First-principles data

With PBE, we obtain for tetragonal CNbSiTi (No. 123) an E_f of -0.17 eV per atom.

Calculations on trigonal ordered GaP0.5As0.5 (No. 156) with GFN1-xTB (tight binding) yield an average volume per atom of 23.2 Å3/atom.

Calculations on trigonal ordered Ga0.5In0.5N (No. 156) with PBEsol yield a calculated band gap Eg of 0.17 eV. In experiments on Ga0.5In0.5N (alloy, wurtzite, P63mc), the band gap is 1.75 eV (film, 295 K, optical absorption).

With PBE, we obtain for GaAlO3 (R3) (+2.25% biaxial strain in the (0001) plane, other dimensions held) a calculated band gap Eg of 3.13 eV. Measurements on GaAlO3 (alloy, R-3c) find a band gap of 6.45 eV (film, XPS energy-loss onset).